Computed values

formula  space group  case  theory  remark  top zone-centre optical mode [cm⁻¹]  lab value
CdSiF$_6$  R$\bar{3}$  +1% biaxial strain parallel to (10$\bar{1}$0)  SevenNet-0 (machine-learned potential)  without LO-TO splitting  671  -
MgZnS2  Pmmn  -  GGA-PBEsol  without LO-TO splitting  319  -
In$_2$AsN  P4/mmm  -  HSE06 hybrid DFT  without LO-TO splitting  255  -
Al$_3$P$_2$Sb  P3m1  -  GGA-PBEsol  without LO-TO splitting  432  -
CuAsSe  P$\bar{3}$m1  -  PET-OMat-S (machine-learned potential)  without LO-TO splitting  240  -
FrCs4HBr4  I4/m  +3% uniaxial strain along [100]  GGA-PBEsol  without LO-TO splitting  394  -
Mg$_3$SnO  Pm$\bar{3}$m  -  r2SCAN meta-GGA  without LO-TO splitting  321  -
Ge$_5$Si$_2$C  Cmm2  at 16 GPa  GGA-PBEsol  without LO-TO splitting  705  -
ordered HgS$_{0.5}$Te$_{0.5}$  P$\bar{4}$m2  +1% biaxial strain parallel to (001)  GGA-PBEsol  without LO-TO splitting  209  -
YLu3Sb2Se2  Cm  -  SevenNet-0 (machine-learned potential)  without LO-TO splitting  158  -
NiRhF$_6$  R$\bar{3}$  with the lattice vectors of ZnRhF$_6$  GGA-PBEsol  without LO-TO splitting  545  -
NiAlGe  F$\bar{4}$3m  uniaxial strain ε = +0.8% along [110]  rev-vdW-DF2  without LO-TO splitting  267  -
Sr$_2$AuO$_2$Cl  R$\bar{3}$m  with the lattice vectors of Sr$_2$AuO$_2$Br  GGA-PBEsol  without LO-TO splitting  582  -
B$_5$P$_2$AsBi$_2$  C2  at 5 GPa  GGA-PBEsol  without LO-TO splitting  776  -
Sc$_3$As$_2$S  P$\bar{3}$m1  -  HSE12  without LO-TO splitting  300  -
Hf$_2$RuCu  Fm$\bar{3}$m  uniaxial strain ε = +1.6% along [110]  PET-OMAD-S (machine-learned potential)  without LO-TO splitting  159  -
rock salt YN  Fm$\bar{3}$m  +1.5% biaxial strain in (001), no Poisson relaxation  HSE06 hybrid DFT  without LO-TO splitting  220  -
ordered Cd$_{0.5}$Mg$_{0.5}$S$_{0.75}$Se$_{0.25}$  Pmm2  -  HSE06 hybrid DFT  without LO-TO splitting  373  -
PtNO$_2$F$_6$  Cmmm  at 3 GPa  rVV10  without LO-TO splitting  2318  -
In2Al2PAs3  Cm  -  GGA-PBEsol  without LO-TO splitting  388  -
Y$_3$LuB$_4$  Cm  +0.8% biaxial strain parallel to (001)  r2SCAN meta-GGA  without LO-TO splitting  909  -
InAlSe$_3$  C2/m  at 6 GPa  HSE06+D3(BJ)  without LO-TO splitting  431  -
Ba2AlVO6  Fm-3m  -  N12  without LO-TO splitting  708  -
SrAgBi  I4$_1$md  at 4 GPa  MACE-MPA-0 (machine-learned potential)  without LO-TO splitting  165  -
Y$_4$Au$_3$Li  P4/mmm  +1.2% biaxial strain parallel to (001)  HSE06 hybrid DFT  without LO-TO splitting  327  -
monoclinic As$_2$Te$_3$  -  -2% biaxial strain parallel to (001)  PET-MAD-S 1.6+D3(BJ) (machine-learned potential)  without LO-TO splitting  202  unstrained As2Te3 (alpha, monoclinic, C2/m): highest zone-centre phonon = 200 cm⁻¹ (powder, 300 K, Raman spectroscopy)
Cs$_2$RbRhCl$_6$  Fm$\bar{3}$m  -  r2SCAN meta-GGA  without LO-TO splitting  323  -
Al$_2$BP$_3$  I$\bar{4}$m2  sheared by +2.25% between the [001] and [110] axes  GGA-PBEsol  without LO-TO splitting  641  -
Ba₂LaRuO₆  R3̄, No. 148  +2% uniaxial strain along [0001], other dimensions held  GGA-PBEsol  not the ground state; without LO-TO splitting  715  -
Cu2InGaSe4  I-4  +2% uniaxial strain along [110], other dimensions held  GGA-PBEsol  without LO-TO splitting  225  -
BeTe  P4$_2$/mnm  -  r2SCAN meta-GGA  without LO-TO splitting  505  BeTe (F-43m): highest zone-centre phonon = 461 cm⁻¹ (film, Raman scattering)
K$_2$NaAs  F$\bar{4}$3m  -  GGA-PBEsol  doubtful; without LO-TO splitting  151  -